Q: What does WC give for Zr2AuIn3 in R-3m?
A: The density of states within about 0.2 eV of the Fermi level is 0.587 states/eV per atom.

Task: estimate the r2SCAN result for hexagonal GaAlCu4O7 in P6_3/mmc.
Answer: magnetic moment 0.3 μB/atom

Q: What does r2SCAN give for triclinic In4SiGeS10 in P1?
A: The lattice constant a is 7.298 Å, the lattice constant b is 7.540 Å, the lattice constant c is 10.07 Å, the density is 3.262 g/cm³ and the mean distance to the nearest neighbour is 2.253 Å.

Task: estimate the MACE-MPA-0 (machine-learned potential) result for WVRe2Te8 in Imm2 (remark: doubtful: it includes the strain energy of another functional's geometry).
Answer: formation energy 0.0 eV/atom

Task: estimate the CHGNet 0.3.0 (machine-learned potential) result for tetragonal VTiO4 in I-4m2.
Answer: volume 12 Å³/atom

Q: What does HSE06 give for cubic Ni2GeO4 in Fd-3m (at 5 gigapascals)?
A: The lattice constant a is 8.165 Å, the density is 6.198 g/cm³, the mean distance to the nearest neighbour is 1.844 Å, the shortest distance from Ni to its first shell of neighbours is 2.043 Å, the longest distance from Ni to its first shell of neighbours is 2.043 Å and the change in volume is -2.276 %.
In experiments on Ni2GeO4 (spinel, Fd-3m) at ambient pressure, a = 8.22 Å.

Task: estimate the HSE06 result for trigonal SbGa5N5As in P3m1.
Answer: calculated band gap 0.0 eV

Q: What does r2SCAN give for LiYbGa in P-6m2?
A: The volume is 21 Å³/atom.

Task: estimate the HSE12s result for B1 NpSb.
Answer: volume 30 Å³/atom
Measurements on NpSb (Fm-3m) find a volume of 30.58 Å³/atom (diffraction).

Q: What does PBEsol give for tetragonal Co4FeRe3 in I4/mmm?
A: The density is 15.04 g/cm³, the mean distance to the nearest neighbour is 2.518 Å, the lattice constant a is 3.610 Å, the lattice constant c is 14.41 Å and the mean distance from the Re site to its 12 nearest neighbours is 2.562 Å.

Q: What does r2SCAN+rVV10 give for cubic PbLa in Pm-3m (same cell size and shape as LaIn)?
A: The density of states within about 0.2 eV of the Fermi level is 1.309 states/eV per atom and the mean Fermi velocity is 4.186 10⁵ m/s.

Q: What does PBEsol give for tetragonal TaGeBi in P4/nmm?
A: The calculated band gap is 0.0 eV.

Task: estimate the Stillinger-Weber (force field) result for monoclinic Cd4S2SeTe in C2.
Answer: volume 28 Å³/atom

Task: estimate the WC result for cubic GaZnRuMn in F-43m (noncollinear tetrahedral spin configuration).
Answer: magnetic moment 0.0 μB/atom

Task: estimate the MACE-MPA-0 (machine-learned potential) result for tetragonal Ti5C4 in I4/m.
Answer: elastic constant C44 143.5 GPa, Poisson's ratio (Hill average) 0.222, longitudinal speed of sound in a polycrystal 9.678 km/s, transverse speed of sound in a polycrystal 5.788 km/s and elastic Debye temperature 849.9 K

Task: estimate the r2SCAN+SOC result for triclinic In4Cs4As3P in P1 (remark: doubtful).
Answer: electron effective mass 0.30 m_e

Q: What does PBEsol give for Nb3Ni2Si3Ge in Cm?
A: The density of states within about 0.2 eV of the Fermi level is 0.510 states/eV per atom.

Q: What does r2SCAN give for orthorhombic MnLiAsO in Pmma?
A: The lattice constant a is 5.674 Å, the lattice constant b is 3.161 Å, the lattice constant c is 6.353 Å, the density is 4.454 g/cm³ and the mean distance to the nearest neighbour is 2.046 Å.

Q: What does PET-MAD-S 1.6 (machine-learned potential) give for LaCu3Al2 in P6/mmm?
A: The volume is 17 Å³/atom.

Task: estimate the PBEsol result for Co10CuPd in P-6m2.
Answer: magnetic moment 1.4 μB/atom

Q: What does PBEsol give for Ag2CdZn3Ga2S8 in P1?
A: The electron effective mass is 0.15 m_e.

Q: What does PBEsol give for wurtz-kesterite ZnCu2SiS4?
A: The calculated band gap is 1.7 eV.
Experimentally, ZnCu2SiS4 (orthorhombic, wurtzite-derived, Pmn21) has a band gap of 3.04 eV.

Q: What does HSE06 give for Hg7O3Cl2 in Pbcm (+1% biaxial strain in the (001) plane) (remark: without LO-TO splitting)?
A: The highest zone-center phonon is 569 cm-1.

Task: estimate the HSE03 result for Ba2Ga3Al4Ge in P-4m2 (+4.5% biaxial strain in the (001) plane, other dimensions held).
Answer: density of states within about 0.2 eV of the Fermi level 0.249 states/eV per atom, energy relative to the unstrained cell 33.25 meV/atom and mean in-plane stress, positive in tension 4.605 GPa